DFT results

DFT (PBEsol) run on TaMo2N3 in R32, #155 finished: volume = 10.2 Å³/atom
PET-OMat-S (machine-learned potential) run on LaMgSi in I41md, #109 finished: volume = 25.4 Å³/atom
PET-OMat-S (machine-learned potential) run on AlBAs2 in P-4m2 finished: volume = 18.6 Å³/atom
PET-OMAD-S (machine-learned potential) run on TaNbB2 in Amm2, #38 finished: volume = 11.2 Å³/atom
PBE+D3(BJ) run on InGaSeTe in R3m, #160 finished: volume = 29.6 Å³/atom
PET-OMat-S+D3(BJ) (machine-learned potential) run on Al2TeSe in R3m, #160 finished: volume = 27.4 Å³/atom
CHGNet 0.3.0 (machine-learned potential) run on Li2CoTiO4 in C2/m, #12 finished: volume = 9.4 Å³/atom
DFT (PBEsol) run on CaMg2Bi2 in P-3m1, #164 finished: volume = 29.5 Å³/atom; vs experiment: volume = 29.76 Å³/atom (diffraction)
DFT (r2SCAN) run on Ti2TaMoSi4 in Pmm2, #25 finished: volume = 14.9 Å³/atom
DFT (PBE) run on WMo2 in Fmmm, #69 finished: volume = 16.0 Å³/atom
SevenNet-0 (machine-learned potential) run on monoclinic gallium oxide finished: volume = 11.0 Å³/atom; vs experiment: volume = 10.44 Å³/atom (273 K, diffraction)
MACE-MPA-0 (machine-learned potential) run on Pd3PtGe2Si2 in Pm, #6 finished: volume = 15.7 Å³/atom
SevenNet-0 (machine-learned potential) run on Al4NAs3 in I-42m, #121 finished: volume = 19.5 Å³/atom
RPBE+D3 run on cadmium telluride finished: volume = 35.3 Å³/atom; vs experiment: volume = 34.01 Å³/atom (diffraction)
SevenNet-l3i5 (machine-learned potential) run on TlGaSe2 in I4/mcm finished: volume = 27.7 Å³/atom; vs experiment: volume = 26.01 Å³/atom (diffraction)
WC run on Al4Sb3P in P-43m finished: volume = 27.2 Å³/atom